DFT results

Zr2SnC MAX phase in P63/mmc by r2SCAN → solar absorptance αs (flat surface) 47 %, plasmonic quality factor −ε1/ε2 at 450 nm 0.00, optical reflectivity at a wavelength of 450 nm 50 %, polarization-dependent reflectance difference (450 nm) 2 points
LiV2O5F in Cm by r2SCAN+rVV10 → volume per atom 11 Å3/atom
CaZrS2 in R-3m by r2SCAN, from the optical spectrum → ħω_p (Drude) 4.79 eV
Zn2TeSe in I-42d, wavelength: 1550 by at 1550 nm, r2SCAN carried to HSE06's gap by Miller's rule → maximum phase-matched effective nonlinear coefficient at 1550 nm 0.00 pm/V, d_eff²/n³ for phase-matched SHG at 1550 nm 0.00 pm²/V², powder d_eff (λ = 1550 nm) 25.88 pm/V, co-polarized second-harmonic d coefficient at 1550 nm along the optimal direction 35.35 pm/V
post-perovskite calcium iridate by r2SCAN (remark: the magnetic order is undecided) → total magnetic moment per atom 0.0 μ_B/atom [experiment: saturation moment per atom 0.008 μB (polycrystal, 5 K, SQUID magnetometry)]
PtI4 (platinum(IV) iodide) in C2/c by rev-vdW-DF2 → enthalpy of formation -0.1 eV atom⁻¹ [experiment: PtI4 (phase not stated): formation enthalpy -72.8 kJ/mol, or -0.151 eV/atom (298 K)]
Ca2Ga2Te in R-3m by r2SCAN → ρ_calc 4.34 g/cm^3, energy above the convex hull of competing phases 60 meV/atom, cohesive energy per atom 3.49 eV atom⁻¹, DOS at the Fermi level 0.21 per eV per atom
RbLiCd2Bi2 in P-3m1, temperature: 300, doping: 20 by scattering in proportion to the density of states in PBEsol with spin-orbit coupling → S (n-type, 10²⁰ cm⁻³, 300 K, τ ∝ 1/DOS) -12 uV/K, thermoelectric power for 10²⁰ holes/cm³ at 300 K in the DOS scattering model 76 uV/K
InGeCl3 in R3m by r2SCAN+rVV10 → ρ_calc 3.21 g/cm^3, energy above the convex hull of competing phases 222 meV/atom, cohesive energy per atom 3.08 eV atom⁻¹
BiCd2VO6 in Cmc21 by r2SCAN, of the electrons alone, at long wavelengths → index of refraction 2.164, birefringence 0.149
B2 calcium telluride by r2SCAN+rVV10 → volume per atom 30 Å3/atom [experiment: CaTe (Fm-3m): volume 31.93 Å³/atom (diffraction)]
Sb4O5 in Imm2, gap: HSE06, wavelength: 589, thickness: 500 by HSE06 (with r2SCAN's spin-orbit coupling added) → computed band gap with SOC 3.01 eV, computed difference between the minimum direct and fundamental band gaps including spin–orbit coupling 0.09 eV
MgSc6S8 in P63mc by r2SCAN → volume per atom 19 Å3/atom
ZrMoB2 in Amm2 by r2SCAN → enthalpy of formation -0.7 eV atom⁻¹
RbTl2In2Br5 in P2 by at 0 K, r2SCAN+rVV10 → largest clamped electro-optic coefficient 9.79 pm/V, clamped (n³r)_max 113.8 pm/V, maximum clamped EO figure of merit n³r/εr (εr in the field direction) 4.10 pm/V
ScOF in Pmmn by r2SCAN+D4 (remark: without LO-TO splitting) → highest phonon wavenumber at q = 0 (without LO–TO splitting) 622 cm-1
LiNbRu2 in Fm-3m by r2SCAN → volume per atom 14 Å3/atom
LiTb3SnTe3 in Pm-3m by r2SCAN → volume per atom 30 Å3/atom
CaMgAg in Pnma by r2SCAN, for the best-conducting or the mean polarisation (remark: above a zero of ε1 at 4.93 eV that is too damped to count) → lowest plasmon energy ħω_p (highest-conductivity or averaged polarization) 8.98 eV
SnSb (tin antimonide) in P-3m1 by r2SCAN+rVV10 → enthalpy of formation 0.0 eV atom⁻¹
TbNi2H6 in P4/mmm by r2SCAN, with a core hole → mean Ni 2p3/2 core-level binding energy from core-hole calculations 852.65 eV, largest Ni 2p3/2 core-level shift between any two sites 0.00 eV
Sr(ClO2)(IO3) in Cm by r2SCAN → total magnetic moment per atom 0.0 μ_B/atom
Cs2RbCl2 in R-3m by rev-vdW-DF2 → total magnetic moment per atom 0.0 μ_B/atom
CdGa2Te4 (cadmium gallium telluride) in P-42m by r2SCAN+rVV10 → volume per atom 32 Å3/atom [experiment: CdGa2Te4 (I-4): volume 31.32 Å³/atom (diffraction)]
Cs2S2O7 (cesium pyrosulfate) in C2 by r2SCAN → total magnetic moment per atom 0.0 μ_B/atom
Ca2ThSb2I2 in R-3m by r2SCAN+rVV10 → volume per atom 36 Å3/atom
PtCd in P4/mmm by r2SCAN → volume per atom 17 Å3/atom
ThPtAg in P-6m2 by r2SCAN → ρ_calc 13.29 g/cm^3, cohesive energy per atom 5.48 eV atom⁻¹, DOS at the Fermi level 0.849 per eV per atom
Li4Ge3Te6 in C2 by HSE06 → computed smallest valence-to-conduction band separation at the same k-point 1.70 eV, computed band gap with SOC 0.97 eV
Nb3N4 in P63/m by r2SCAN → width of the hyperbolic energy window 0.00 eV, CIELAB chroma C*ab 9, color coordinate L* 69, CIELAB a* -1, colour coordinate b* 9, minimum plasma frequency over polarization directions 1.65 eV
YSbBr6 in C2 by HSE06+D3 → enthalpy of formation -1.3 eV atom⁻¹
Rb2TiNF3 in Imm2 by r2SCAN → r2SCAN high-frequency relative permittivity 2.72